Task: estimate the MACE-MPA-0+D3(BJ) (machine-learned potential) result for a V(O)^{0} center (site 1 of 4) in monoclinic ordered Hf0.25Zr0.25Ti0.5O2 in P2 (supercell size: 24 atoms, reference: pure elements).
Answer: formation energy E_f 5.65 eV

Q: What does GGA-PBEsol give for WRuN in P4/nmm?
A: The formation energy from the elements is -0.15 eV per atom.

Q: What does MS2 give for a (100) thin film of ordered Ba0.8Sr0.2 (~11 Å thick ({210} of the parent cubic lattice))?
A: The near-Fermi-level density of states (DOS, window half-width ≈ 0.2 eV) is 1.345 states/eV per atom.

Task: estimate the r²SCAN result for a Si(In) center in InSb-I (on 1 of 16 sublattice sites).
Answer: cell parameter a 6.545 Å, average distance from the dopant site to its 4 nearest neighbors 2.653 Å and volume change per atom -0.601 %

Task: estimate the HSE06 result for ilmenite-type NbNaO3.
Answer: calculated bandgap 5.61 eV
Measurements on NbNaO3 (Pbcm) find a band gap of 3.4 eV (photoconductivity).

Task: estimate the LDA result for cubic InAg4Y in F-43m.
Answer: calculated bandgap 0.00 eV

Task: estimate the GGA-PBEsol result for Sn substituting for As in In2GaAsSb2 in Pmn21 (1 in 4).
Answer: calculated gap between the highest occupied and lowest unoccupied levels 0.000 eV

Q: What does PET-OMat-S (machine-learned potential) give for a Nb(Ta)^{0} center in trigonal Nb2TaTiC2 in P3m1 (supercell size: 24 atoms, reference: pure elements)?
A: The formation energy E_f is 0.22 eV.

Q: What does SCAN give for a V(Te)^{0} center (next to 2 Bi and 1 Sb) in a sheet of BiSbTe3 (periodic cell with 20 atoms) (remark: doubtful)?
A: The ionization potential (IP) is 4.89 eV.

Q: What does GGA-PBEsol give for a (110) slab of cubic GaP (15.4 Å slab)?
A: The ionization potential (IP) is 5.29 eV.
When it is measured, the ionisation energy is 5.95 eV ((110) face).

Task: estimate the GGA-PBEsol result for a V(Ge)^{0} center in orthorhombic ordered Ge0.5Si0.5O2 in Cmmm (periodic cell with 24 atoms).
Answer: mean outward displacement of first-shell atoms from the defect site 0.067 Å and maximum atomic displacement in the host lattice 0.126 Å

Q: What does GGA-PBEsol give for a (11-20) slab of hexagonal Co2Fe in P-6m2 (7.3 Å slab)?
A: The mean nearest-neighbour distance is 2.361 Å and the shortest interatomic distance is 2.317 Å.

Task: estimate the r2SCAN+D3(BJ) result for a Br(S) center (site 3 of 3) in trigonal ordered Hf0.6Zr0.4S0.6Se1.4 in P3m1 (on 1 of 9 sublattice sites).
Answer: ΔE_sub 0.51 eV

Task: estimate the LDA result for a (11-20) slab of rhombohedral ordered PbS0.5Se0.5 in R-3m (10.8 Å slab).
Answer: WF 4.50 eV

Q: What does GGA-PBEsol give for rhombohedral ordered Sn0.5Ge0.5Se0.5Te0.5 in R3m?
A: The cell parameter a is 4.172 Å and the cell parameter along the c axis is 21.28 Å.

Q: What does GGA-PBEsol give for AlIn3P4 in P-43m?
A: The isotropic aggregate V_S is 2.865 km s⁻¹ and the θ_D from the mean sound velocity is 329.8 K.

Q: What does MS2 give for tetragonal Al3Ag in P4/mmm (-1% biaxial strain in the (001) plane)?
A: The near-Fermi-level density of states (DOS, window half-width ≈ 0.4 eV) is 0.314 states/eV per atom.

Q: What does PET-OMAD-S (machine-learned potential) give for the (11-20) surface of WSiC2 in R3m (7.7 Å film)?
A: The surface energy is 2.27 J/m².

Task: estimate the PET-OMat-S+D3(BJ) (machine-learned potential) result for a (100) slab of monoclinic ordered K0.8Na0.2Cl in C2/m (19.1 Å slab).
Answer: surface energy 0.47 J/m²

Task: estimate the LDA result for a Br(S) center in trigonal S in P3_121 (doped at 1 in 24, biaxially strained by +1.5% in the (0001) plane).
Answer: average distance from the dopant site to its 2 nearest neighbors 2.640 Å and volume change per atom -0.601 %

Q: What does GGA-PBE give for a Sb(S) center in sulvanite-type TaCu3S4 in P-43m (on 1 of 16 sublattice sites)?
A: The ΔE_sub is 2.31 eV.

Task: estimate the SevenNet-0 (machine-learned potential) result for cubic ordered Cs0.5Rb0.5SbO3 in Fm-3m.
Answer: V/N 14.2 Å³ per atom

Q: What does rVV10 give for orthorhombic NbTiSi4 in F222?
A: The near-Fermi-level density of states (DOS, window half-width ≈ 0.4 eV) is 0.281 states/eV per atom.

Task: estimate the SevenNet-0 (machine-learned potential) result for a (111) slab of cubic Bi3Sr in Pm-3m (11.5 Å slab).
Answer: surface energy 0.21 J/m²

Q: What does PBE+D3 give for a (010) slab of orthorhombic BiF3 in Pnma (10.8 Å slab)?
A: The calculated bandgap is 4.58 eV.

Q: What does GGA-PBEsol give for a (11-20) slab of trigonal Ga3PAs2 in P3m1 (5.9 Å slab)?
A: The calculated direct gap E_g,dir is 0.566 eV.

Task: estimate the PET-OMat-S (machine-learned potential) result for trigonal Os8Sc3Lu in P3m1.
Answer: formation energy from the elements -0.39 eV per atom

Task: estimate the MS2 result for GaAl2 in C2/c.
Answer: calculated bandgap 0.00 eV

Q: What does GGA-PBEsol give for the (11-20) surface of TiCrC2 in R-3m (4.4 Å film) (remark: doubtful)?
A: The surface energy is 3.26 J/m².

Task: estimate the PET-MAD-S 1.6+D3(BJ) (machine-learned potential) result for monoclinic ordered BiSbSe1.5S1.5 in Cm.
Answer: bulk modulus K 38 GPa

Q: What does PBE+rVV10L give for a nanosheet of trigonal TiSeTe in P3m1 (2L) (remark: doubtful)?
A: The WF is 4.80 eV.

Q: What does HSE06@PBE give for the (010) surface of cotunnite (PbCl2) in Pnma (4.5 Å film)?
A: The CBM depth below vacuum is 3.66 eV.